YReRh2Si2 [Cmmm]; PET-OMat-S (machine-learned potential); bulk elastic modulus 181 GPa
CdZnSe2 [P6_3mc]; Stillinger-Weber (force field) (remark: without LO-TO splitting); highest-frequency Γ mode without LO–TO splitting 318 1/cm
Ir2Si [P6_3/mmc], 10 GPa; r2SCAN meta-GGA; electronic density of states near the Fermi level (within about 0.2 eV) 0.438 states/eV per atom
alpha-gallium oxide, (0001) in-plane biaxial strain of +3%; HSE06@PBE; theoretical smallest valence-to-conduction band gap at the same k-point 3.810 eV [measured: unstrained Ga2O3 (α (corundum), R-3c): smallest direct gap 5.3 eV]
Co2Ni3Al5 [Cmmm]; PET-OMat-S (machine-learned potential) (remark: without LO-TO splitting); highest-frequency Γ mode without LO–TO splitting 361 1/cm
Ir6GeSi2 [P-6]; DFT (PBE); ΔEf -0.21 eV/atom
Ba2ZrPbO6 [Fm-3m]; DFT (PBE); theoretical band gap 2.40 eV
3C-silicon carbide [F-43m]; PBE0; theoretical band gap 3.18 eV [measured: band gap 2.36 eV (3C, 298 K)]
HfZrO4 [I-4m2]; r2SCAN meta-GGA (remark: doubtful: it includes the strain energy of another functional's geometry); ΔEf -3.73 eV/atom
Sr2SbPO6 [Fm-3m]; PBE0@PBE; theoretical smallest valence-to-conduction band gap at the same k-point 5.057 eV
cubic SrVO3; RPBE; electronic density of states near the Fermi level (within about 0.2 eV) 0.341 states/eV per atom; spin polarization near EF 18.02 %; largest local magnetic moment (spin contribution) 0.359 μ_B
InGaAlN3 [Cm]; DFT (PBEsol); electron band mass 0.16 m0
Fe2Ni [I4/mmm]; MACE-MPA-0 (machine-learned potential); V/N 11.6 Å³ per atom
KTaO3 [Pm-3m], +2% biaxial strain in the (001) plane; PBE0; theoretical smallest valence-to-conduction band gap at the same k-point 4.681 eV [measured: unstrained KTaO3 (Pm-3m): smallest direct gap 4.15 eV (295 K, spectroscopic ellipsometry)]
ScNi4Ga8 [I4/mmm]; DFT (PBE); a 8.506 Å; c-axis lattice parameter 5.142 Å
Hf2MoTi2N5 [Imm2]; MACE-MPA-0 (machine-learned potential) (remark: without LO-TO splitting); highest-frequency Γ mode without LO–TO splitting 497 1/cm
SiGe3C4 [P-43m], +1.5% biaxial strain in the (111) plane; MACE-MPA-0 (machine-learned potential); E_strained − E_unstrained 6.777 meV/atom; average in-plane normal stress (+ tensile, − compressive) 5.992 GPa
In4Al2P3Sb3 [P3m1]; r2SCAN+rVV10 (remark: doubtful: it includes the strain energy of another functional's geometry); ΔEf -0.26 eV/atom
cubic barium zirconate [Pm-3m], starting from the Pm-3m structure; BLYP; theoretical band gap 3.20 eV [measured: band gap 5.3 eV (cubic perovskite)]
zinc silicon nitride (ZnSiN2) [R3m]; r2SCAN meta-GGA; V/N 10.5 Å³ per atom
CdZnO2 [P-4m2], -0.5% biaxial strain in the (100) plane; DFT (PBE); c-axis lattice parameter 4.943 Å; density ρ 6.009 g/cc; mean nearest-neighbor separation 2.065 Å; shortest bond length from Cd to its first coordination sphere 2.217 Å; maximum first-shell Cd–neighbour separation r_max 2.218 Å; lattice strain Δd/d0 of the (100) planes 0.531 %
HgCd3S3Se [P3m1]; DFT (PBE); hole effective mass (harmonic mean over directions) 0.154 m0; polycrystalline shear modulus in the Voigt-Reuss-Hill approximation 16.26 GPa; VRH-averaged elastic modulus E 44.00 GPa; C11 73.50 GPa; C12 42.20 GPa
TiMo6Al [Pm-3], +1.5% [111] uniaxial strain; EAM (force field); E_strained − E_unstrained 2.697 meV/atom; uniaxial stress σ (positive in tension) 3.536 GPa
AgSbVO4 [P4_322]; PBE+U; largest local magnetic moment (spin contribution) 1.880 μ_B